| formula | space group | observed | theory | remark | formation energy [eV per atom] |
|---|---|---|---|---|---|
| rhombohedral Mg₂NF | R-3m | - | PET-MAD-S 1.6 (machine-learned potential) | - | -1.96 |
| tetragonal Y₂ScAg₃ | P4/mmm | - | r2SCAN+SOC | - | -0.32 |
| monoclinic Ag₃ScIn₂Se₆ | C2/m | - | PBEsol | - | -0.49 |
| rhombohedral InGa₂BAs₄ | R3m | - | HSE06 | - | -0.13 |
| monoclinic Hf₄NbMoC₆ | C2/m | - | SOGGA11 | - | -1.05 |
| tetragonal Sc₃RhNi₂ | P4/mmm | - | HSE06 | - | -0.75 |
| tetragonal Ba₂ScAuO₄ | P4/mmm | - | PBEsol | - | -2.62 |
| K3Lu3Se2S4 | C2/m | - | PBEsol+D3(BJ) | doubtful: it includes the strain energy of another functional's geometry | -1.86 |
| cubic Gd₃GaO | Pm-3m | - | r²SCAN | not the ground state | -1.46 |
| NaAu2AlF6 | R-3 | - | PET-MAD-S 1.6+D3(BJ) (machine-learned potential) | - | -2.29 |
| orthorhombic Al₃P₂As | Pmn2₁ | - | r²SCAN | - | -0.71 |
| rhombohedral ordered HgS₀.₂Se₀.₈ | R3m | - | PBEsol | - | -0.20 |
| YIn2BiSeS3 | Pm | - | LDA | doubtful: it includes the strain energy of another functional's geometry | -0.88 |
| monoclinic Ca₂MoO₅ | C2 | - | SCAN | doubtful: it includes the strain energy of another functional's geometry | -2.86 |
| orthorhombic potassium cyanide (KCN) | Pmmn | KCN (Fm-3m): formation enthalpy = -113 kJ/mol (298 K) | TM | - | -0.33 |
| rhombohedral Sn₂BiSbTe₅ | R3m | - | vdW-DF-cx | - | -0.21 |
| monoclinic CaSnCl₄ | C2/m | - | LDA | - | -1.86 |
| AgAlSeTe | I212121 | - | PET-OMat-S (machine-learned potential) | - | -0.48 |
| ZrWSn2S8 | C2/m | - | BEEF-vdW | - | -0.70 |
| tetragonal Ni₂AgAl₃ | P4/mmm | - | r2SCAN+rVV10 | - | -0.46 |
| V3Mn6AlGa2 | Immm | - | PBEsol | doubtful | -0.28 |
| tetragonal ordered Hf₀.₅Ti₀.₅O₂ | P-42₁m | HfTiO4 (orthorhombic alpha-PbO2 type, disordered, Pbcn): formation enthalpy = -2034 kJ/mol, or -3.513 eV/atom (powder, 298 K, oxide-melt solution calorimetry with tabulated oxide enthalpies) | HSE06 | doubtful: it includes the strain energy of another functional's geometry | -3.38 |
| Lu2AgC | R-3m | - | r²SCAN | - | -0.41 |
| tetragonal LaPt₃P | P4mm | - | LDA | - | -1.06 |